Q: What does HSE06 hybrid DFT give for BaPdO3 (P63mc)?
A: The calculated band-gap energy is 3.33 eV.

Q: What does SOGGA11-X give for hexagonal LiBaSb (lithium barium antimonide) (#194)?
A: The calculated Eg (direct) is 2.828 eV.

Task: estimate the DFT (PBEsol) result for rhombohedral SrSnO3 (strontium tin oxide) (#148).
Answer: V/N 14.7 Å3/atom
Experiment gives SrSnO3 (Pnma) a volume of 13.13 Å³/atom (diffraction).

Q: What does DFT (PBEsol) give for tetragonal Al5P4As (#82) (P = 1 GPa)?
A: The wavenumber of the lowest-lying optical phonon at the Brillouin zone centre (negative if imaginary) is 132.5 cm⁻¹, the lattice thermal conductivity (κxx + κyy + κzz)/3 at 300 K is 38.19 W/m-K, the κ_lat ⊥ c at 300 K is 38.29 W/m-K, the c-axis lattice thermal conductivity at 300 K is 37.97 W/m-K and the lattice thermal conductivity (κxx + κyy + κzz)/3 at 300 K with one isotope per element is 38.19 W/m-K.

Task: estimate the vdW-DF-cx result for rhombohedral intermetallic Mo2Ru4CuAl (#166).
Answer: average DOS within approximately ±0.2 eV of the Fermi level 0.288 states/eV per atom

Q: What does DFT (PBEsol) give for tetragonal CsCoO2 (cesium cobalt oxide) (#129) (remark: not the ground state; doubtful: it relaxed to a cell whose proportions differ from the given one's by over 8%)?
A: The isotropic shear modulus μ (Hill approximation) is 16.11 GPa, the isotropic Young's modulus in the Voigt–Reuss–Hill (VRH) scheme is 42.39 GPa, the c11 is 79.93 GPa, the c12 is 70.65 GPa, the c13 is 24.69 GPa and the c33 is 29.56 GPa.

Task: estimate the PET-OMAD-S (machine-learned potential) result for LaSc2Ga3 (P4/mmm) (+1.6% biaxial strain in the (001) plane).
Answer: wavenumber of the lowest-lying optical phonon at the Brillouin zone centre (negative if imaginary) 77.97 cm⁻¹

Q: What does AM05 give for In4Al2P3Sb3 (P3m1)?
A: The ΔEf is -0.13 eV atom⁻¹.

Q: What does vdW-DF-C09 give for hexagonal KScPo2 (#194) (remark: without LO-TO splitting)?
A: The maximum zone-center phonon frequency (no LO-TO splitting) is 227 cm⁻¹.

Task: estimate the SCAN result for trigonal ZrSn3S7Se (#156) (remark: doubtful: it includes the strain energy of another functional's geometry).
Answer: ΔEf -0.77 eV atom⁻¹

Q: What does GFN1-xTB (tight binding) give for orthorhombic Ga4AlP4Sb (#44) (biaxially strained by -1% in the (001) plane)?
A: The V/N is 22.9 Å3/atom.

Task: estimate the AM05 result for orthorhombic intermetallic YMgAl (#74) (keeping the CaMgAl lattice).
Answer: average DOS within approximately ±0.2 eV of the Fermi level 0.887 states/eV per atom

Q: What does DFT (PBEsol) give for tetragonal SrCo2Si2 (strontium cobalt silicide) (#139) (keeping the SrCo2Ge2 lattice)?
A: The calculated band-gap energy is 0.00 eV.

Q: What does MS0 give for MgPd3Ag2 (P-3m1)?
A: The V/N is 15.6 Å3/atom.

Q: What does HSE06 hybrid DFT give for tetragonal HfZrO4 (hafnium zirconate) (#119)?
A: The calculated Eg (direct) is 5.954 eV.

Q: What does r2SCAN meta-GGA give for ScNbRu4 (F-43m)?
A: The V/N is 15.7 Å3/atom.

Task: estimate the r²SCAN+rVV10 result for TaIrPtNi (I-4m2).
Answer: calculated band-gap energy 0.00 eV

Q: What does r2SCAN meta-GGA give for cubic intermetallic PtAg3 (#221)?
A: The V/N is 16.6 Å3/atom.

Q: What does DFT-LDA give for Pd6FeCoAg4 (I4/mmm) (remark: not the ground state; doubtful: it includes the strain energy of another functional's geometry)?
A: The mixing energy relative to Pd3FeAg2 and Pd3CoAg2 in the P4/mmm structure is -13.92 meV per atom.

Q: What does DFT (PBEsol) give for FePtNi10 (C2/m)?
A: The average DOS within approximately ±0.4 eV of the Fermi level is 1.263 states/eV per atom, the spin polarisation near the Fermi level is -58.03 %, the isotropic shear modulus μ (Hill approximation) is 105.0 GPa, the isotropic Young's modulus in the Voigt–Reuss–Hill (VRH) scheme is 273.6 GPa, the highest zone-center phonon frequency of the computed cell is 298.9 cm⁻¹ and the largest local spin magnetic moment μ_spin is 2.925 μB.

Q: What does PBE0-1/3 give for monoclinic CdMgZnSSe2 (#9)?
A: The calculated band-gap energy is 3.88 eV.

Q: What does SevenNet-0 (machine-learned potential) give for tetragonal ZrAlSe (zirconium aluminum selenide) (#129)?
A: The incompressibility is 84 GPa.

Task: estimate the HSE06 hybrid DFT result for cubic intermetallic FeMo2Mn (#216) (remark: doubtful).
Answer: V/N 15.0 Å3/atom

Task: estimate the r2SCAN meta-GGA result for tetragonal intermetallic Hf3ZrRh2 (#123) (keeping the Hf3TaRh2 lattice).
Answer: average DOS within approximately ±0.2 eV of the Fermi level 0.716 states/eV per atom, polarization-averaged intraband plasma energy 4.336 eV, free-carrier plasma energy in the ab plane 4.877 eV, intraband plasma frequency ωp (E ∥ c) 2.973 eV, direction-averaged resistivity scaling figure of merit (ρ0λ) 12.18 10⁻¹⁶ Ω m² and basal-plane ρλ 9.704 10⁻¹⁶ Ω m²

Task: estimate the r2SCAN meta-GGA result for rhombohedral aluminium carbide (uniaxial strain ∥ [1-100]: -1.5%).
Answer: c-axis length 24.96 Å, crystallographic density Dx 3.014 g cm⁻³, average nearest-neighbor distance ⟨dNN⟩ 1.953 Å, minimum first-shell coordination distance d_min of C 1.914 Å, first-shell C bond distance (max.) 2.172 Å and mean transverse strain ε_trans 0.326 %
Measurements on unstrained Al4C3 (9R, R-3m) find a = 3.33, c = 24.89 Å (X-ray diffraction). Measurements on unstrained Al4C3 (D71, R-3m) find a density of 2.95 g/cm³.

Q: What does DFT (PBEsol) give for Mg2Sn3S3Se2 (R-3m)?
A: The ΔEf is -0.77 eV atom⁻¹.

Q: What does DFT (PBEsol) give for cubic AgBC4N4 (silver tetracyanoborate) (#215) (uniaxial strain ∥ [111]: +0.75%) (remark: without LO-TO splitting)?
A: The maximum zone-center phonon frequency (no LO-TO splitting) is 2271 cm⁻¹.

Task: estimate the r²SCAN+D3(BJ)-ATM result for K2ScF5 (P4/mmm) (remark: without LO-TO splitting).
Answer: maximum zone-center phonon frequency (no LO-TO splitting) 571 cm⁻¹

Q: What does DFT (PBEsol) give for monoclinic Mg2Bi2O7 (magnesium bismuth oxide) (#12)?
A: The wavenumber of the lowest-lying optical phonon at the Brillouin zone centre (negative if imaginary) is -122.9 cm⁻¹.

Task: estimate the PET-OMat-S (machine-learned potential) result for rhombohedral In4GaAs2Bi3 (#160).
Answer: incompressibility 35 GPa

Q: What does r²SCAN0 give for ZnO (P63mc) (-0.5% biaxial strain in the (11-20) plane)?
A: The calculated Eg (direct) is 3.477 eV, the E(ε) − E(0) is 0.369 meV per atom and the half-trace of the in-plane stress tensor (compression negative) is -1.014 GPa.
In the lab, unstrained ZnO (wurtzite, P63mc) shows a band gap of 3.37 eV (bulk).

Task: estimate the PBEsol0 result for hexagonal RbLuO2 (rubidium lutetium oxide) (#194).
Answer: calculated band-gap energy 5.75 eV